First-principles data

PBEsol run on TiMoGe in P3m1 finished: DOS within ~0.2 eV of EF = 0.680 states/eV per atom, avg. Fermi velocity vF = 2.778 10⁵ m/s, shear modulus (VRH average) = 24.85 GPa, Hill-averaged Young's modulus = 70.78 GPa, stiffness matrix element C11 = 197.5 GPa, stiffness matrix element C12 = 123.4 GPa
PBE run on Na3As-type lithium phosphide, (112̄0) biaxial strain, ε = +1.5% finished: CBM effective mass = 0.31 m_0
PBE run on TiSnC₂ in P4̄m2 finished: direction-averaged hole mass mh (harmonic mean) = 0.629 m_0
PBEsol run on wurtzite CdTe in P63mc, at 4.5 GPa finished: volume = 31.3 A^3/atom [experiment: CdTe (F-43m) at ambient pressure: volume = 34.01 Å³/atom (diffraction)]